First-principles data

[HSE06+D3(BJ)] GeSiN2S [Cm]: computed band gap = 4.22 eV
[HSE06] Al3As2Ga2P2Sb [#8]: computed band gap = 1.63 eV
[PBEsol] NiCu2 intermetallic, (010) slab, ~11 Å thick, outermost Cu replaced by Ag: computed band gap = 0.00 eV
[LDA] Fe3CoB2 (iron cobalt boride) [#42], (110) facet, film thickness 8.8 Å: computed band gap = 0.00 eV
[HSE06@PBE] CGe [#187]: computed band gap = 1.30 eV
[AM05] AsCs2H4O8P [#6]: computed band gap = 4.52 eV
[LDA] CdI2-type PtSe2, 2D sheet, 1 ML: computed band gap = 1.28 eV; vs expt.: PtSe2 (P-3m1): band gap 1.1 eV (film, 2 layers, 77 K, scanning tunnelling spectroscopy)
[RPBE] TiCo2Hg intermetallic [#225], (110) facet, film thickness 4.3 Å: computed band gap = 0.00 eV
[PBEsol] AsF6K(11-20) [#148], film thickness 7.4 Å: computed band gap = 5.31 eV
[LDA] ZrTiGe2Si2 [C2], (100) surface, 6.5 Å film: computed band gap = 0.00 eV
[PBE] zincblende BP [#216]: computed band gap = 1.25 eV; vs expt.: band gap 2.0 eV (300 K)
[HSE06@PBE] Zn6SeSTe4 [C222]: computed band gap = 1.77 eV